Experimentally, unstrained GdNi5 (CaCu5 type, P6/mmm) has a density of 9.07 g/cm³ (X-ray density from lattice constants). Experimentally, unstrained GdNi5 (P6/mmm) has a = 4.912, c = 3.965 Å (X-ray diffraction). GdNi$_{5}$ (P6/mmm) (+3% uniaxial strain along [11-20]) was studied in PBEsol, where its lattice constant a equals 4.822 Å, its lattice constant c equals 3.876 Å, its density equals 9.402 g/cm³, its mean distance to the nearest neighbour equals 2.449 Å, its shortest distance from Ni to its first shell of neighbours equals 2.372 Å and its longest distance from Ni to its first shell of neighbours equals 2.485 Å.

In the lab, unstrained InSe (rhombohedral, R3m) shows a density of 5.59 g/cm³. In the lab, unstrained InSe (γ, R3m) shows a = 4.001 Å (single crystal). rhombohedral InSe (+1% biaxial strain in the (0001) plane) was studied in PBE+D3(BJ), where its lattice constant a equals 4.079 Å, its lattice constant c equals 24.71 Å, its density equals 5.422 g/cm³, its mean distance to the nearest neighbour equals 2.671 Å, its shortest distance from In to its first shell of neighbours equals 2.671 Å and its longest distance from In to its first shell of neighbours equals 2.796 Å.

Measurements on Na9Sn4 (Cmcm) find a = 5.42, b = 9.39, c = 29.62 Å (diffraction, on the paper's own axes). Within r2SCAN, Na$_{9}$Sn$_{4}$ (Cmcm) is found to have a lattice constant a of 5.388 Å, a lattice constant b of 9.343 Å, a lattice constant c of 28.88 Å, a density of 3.115 g/cm³, a mean distance to the nearest neighbour of 3.120 Å and a shortest distance from Na to its first shell of neighbours of 3.140 Å.

Gd2Au2GaP (P-6m2) (at 2 GPa) was studied in PBEsol, where its lattice constant a equals 4.301 Å, its lattice constant c equals 7.522 Å, its density equals 11.15 g/cm³, its mean distance to the nearest neighbour equals 2.688 Å, its shortest distance from Ga to its first shell of neighbours equals 2.483 Å and its longest distance from Ga to its first shell of neighbours equals 2.483 Å.

Within PBEsol, ordered Zr$_{0.5}$Ti$_{0.5}$Cu (Amm2) (-0.8% biaxial strain in the (100) plane) is found to have a lattice constant a of 4.068 Å, a lattice constant b of 2.998 Å, a lattice constant c of 10.13 Å, a density of 7.157 g/cm³, a mean distance to the nearest neighbour of 2.577 Å and a shortest distance from Zr to its first shell of neighbours of 2.693 Å.

Within PBEsol, Ti$_{3}$GeO$_{8}$ (Cm) (+1.5% biaxial strain in the (100) plane) is found to have a lattice constant a of 10.18 Å, a lattice constant b of 3.801 Å, a lattice constant c of 7.581 Å, a density of 4.202 g/cm³, a mean distance to the nearest neighbour of 1.916 Å and a shortest distance from Ti to its first shell of neighbours of 1.920 Å.

Experimentally, unstrained ZnS (phase not stated) has a density of 4.09 g/cm³ (Irtran 2). Within r2SCAN, ZnS (P3m1) (-2.4% biaxial strain in the (0001) plane) is found to have a lattice constant a of 3.718 Å, a lattice constant c of 25.27 Å, a density of 4.280 g/cm³, a mean distance to the nearest neighbour of 2.304 Å, a shortest distance from S to its first shell of neighbours of 2.304 Å and a longest distance from S to its first shell of neighbours of 2.323 Å.

Within PBE, CrTi6C4Al (P-6m2) (-0.5% biaxial strain in the (0001) plane) is found to have a lattice constant a of 3.043 Å, a lattice constant c of 18.58 Å, a density of 4.615 g/cm³, a mean distance to the nearest neighbour of 2.223 Å, a shortest distance from Cr to its first shell of neighbours of 2.800 Å and a longest distance from Cr to its first shell of neighbours of 3.043 Å.